Computed values

compound; symmetry; case; lab value; theory; remark; result
ordered PbSe0.5Te0.5; P-1, no. 2; P atom occupying a Se lattice site (PSe), 1 out of 8; -; r²SCAN; doubtful: the cells may differ in a second way, such as a distortion that only some of them made, so their differences needn't come from the stated change; "unit cell dimension a 4.485 Å; b-axis length 7.749 Å; c lattice constant 7.745 Å; atomic volume change ΔΩ/Ω0 -0.946 %"
Sb4Se3SI4; Pm, no. 6; -; -; PBE+D3; -; mixing enthalpy with respect to Pnma SbSeI and Pnma SbSI 1.925 meV/atom
(10-10)-oriented wurtzite ZnS surface; P6_3mc, no. 186; 13.0 Å thick film; bulk ZnS (2H, P63mc): band gap 3.91 eV (2 K, gap at Gamma); HSE; -; calculated lowest direct band-gap energy E_dir 3.642 eV
α-Ta2C; P-3m1, no. 164; -; volume 13.77 Å³/atom (293 K, diffraction); PET-OMat-S (machine-learned potential); -; volume per atom 14 Å3/atom
K3SbSe4; R3c, no. 161; Cl atom occupying a Se lattice site (ClSe) (4-fold site), 1 out of 16; -; HSE06@PBE; doubtful; calculated width of the largest electronic gap close to EF 0.873 eV
matlockite-type PbFBr; -; -; -; HSE06@PBE; -; calculated lowest direct band-gap energy E_dir 3.453 eV
rhombohedral Al4C3; -; -; formation enthalpy -209 kJ/mol (298 K); PBE+D3(BJ); doubtful: it includes the strain energy of another functional's geometry; enthalpy of formation -0.1 eV/atom
ordered MgCrPBr0.25Cl0.75; Imm2, no. 44; -; -; GGA-PBEsol; -; enthalpy of formation -0.3 eV/atom
FeTi2S4; C2/m; (001) surface, 5.0 Å film; -; LDA; doubtful; surface formation energy 1.8 J/m2
(100)-oriented AlTaO4 surface; C2/m, no. 12; 5.8 Å thick film; -; GGA-PBEsol; -; calculated lowest direct band-gap energy E_dir 4.422 eV
LiBiBa6N2; P-6m2, no. 187; -; -; SevenNet-0 (machine-learned potential); -; "maximum zone-centre phonon frequency ω_max of the modelled cell 304.1 cm-1; mixing enthalpy with respect to P63/mmc LiBa3N and P63/mmc BiBa3N -19.13 meV/atom"
Ta2VN3; P-6; -; -; r²SCAN; -; enthalpy of formation -1.3 eV/atom
(100)-oriented rutile VO2 surface; -; 4.5 Å thick film; -; LDA; -; density of states within about 0.2 eV of the Fermi energy 0.928 states/eV per atom
(111)-oriented L12 MnNi3 surface; Pm-3m, no. 221; 4.1 Å thick film; -; GGA-PBE; -; "mean nearest-neighbour (NN) spacing 2.455 Å; z_max − z_min of the slab's atomic positions 2.267 Å; shortest interatomic distance 2.431 Å"
MgGeO3; R32, no. 155; -; -; LDA; -; electron band mass 0.31 m_0
Ga5AlP4As2; P3m1, no. 156; -; -; GFN1-xTB (tight binding); -; "elastic modulus C44 28.07 GPa; VRH Poisson's ratio 0.275; empirical Vickers hardness estimate 5.279 GPa"
ordered Sn0.5Ge0.5O2; C2, no. 5; -; -; GGA-PBEsol; -; mean nearest-neighbour (NN) distance of germanium for a coordination number of 4 1.757 Å
NbFeSb; F-43m, no. 216; -; -; MACE-MPA-0+D3(BJ) (machine-learned potential); -; volume per atom 17 Å3/atom
(110)-oriented NbCo2Al surface; P4/mmm, no. 123; 7.8 Å thick film; -; LDA; -; calculated band-gap energy 0.0 eV
Hf3Se5S; P31m; sheet, 1 layer; -; PBE0@PBE; -; calculated lowest direct band-gap energy E_dir 3.169 eV
T′-La2CuO4; I4/mmm, no. 139; -; La2CuO4 (Cmce): volume 13.63 Å³/atom (diffraction); MACE-MPA-0 (machine-learned potential); -; volume per atom 15 Å3/atom
Sn3SiC4; P-43m; neutral C vacancy, 32-atom cell; -; HSE; doubtful; "cell spin magnetic moment 0.474 μ_B; maximum atom-resolved spin moment 0.068 μ_B"
(001)-oriented CsGaS2-mC16 surface; -; 11.0 Å thick film; -; PBEsol+D3; -; electron affinity (EA) 2.2 eV
Na2LiGaAs2; Cmce, no. 64; Sn atom occupying an As lattice site (SnAs) (site 1 of 2), 1 out of 8; -; BLYP+D3; doubtful: the moment doesn't fit the electron count, so bands are partly filled on this k-mesh; "cell spin magnetic moment 0.753 μ_B; maximum atom-resolved spin moment 0.250 μ_B"
TaNbO5; P2_1/m, no. 11; neutral Ta on the Nb site (TaNb), 28 atoms per supercell, pure elements as reference; -; GGA-PBEsol; doubtful: it includes the strain energy of another functional's geometry; E_f -0.5 eV
(001)-oriented scheelite-type ZrGeO4 surface; -; 5.3 Å thick film; -; GGA-PBEsol; -; IP 7.4 eV
(001)-oriented rock-salt MgSe surface; Fm-3m, no. 225; 10.9 Å thick film; -; GGA-PBE; -; electron affinity (EA) 3.5 eV
ordered InP0.5Sb0.5; R3m, no. 160; neutral In vacancy (VIn) (next to 1 P and 3 Sb), 32-site supercell; -; GGA-PBEsol; -; "mean outward relaxation of the nearest neighbours around the defect -0.488 Å; largest atomic shift in the host crystal 0.551 Å"
Pb2Si; Imm2; (010) surface, 20.8 Å film; -; MS2; doubtful: it includes the strain energy of another functional's geometry; surface formation energy 0.0 J/m2
ordered Cd0.5Zn0.5Cl2; C2/m, no. 12; -; -; PBE+D3(BJ); -; "unit cell dimension a 11.84 Å; b-axis length 3.691 Å; c lattice constant 6.458 Å; ρ 3.829 g/cm3; mean nearest-neighbour (NN) spacing 2.511 Å; conventional-cell β 100.9 degrees"
reidite (ZrSiO4); I41/a; (001) surface, 5.2 Å film; -; GGA-PBE; -; IP 7.5 eV
InAlO3; Cc, no. 9; -; -; MACE-MPA-0 (machine-learned potential); without LO-TO splitting; highest-frequency Γ mode without LO–TO splitting 757 cm-1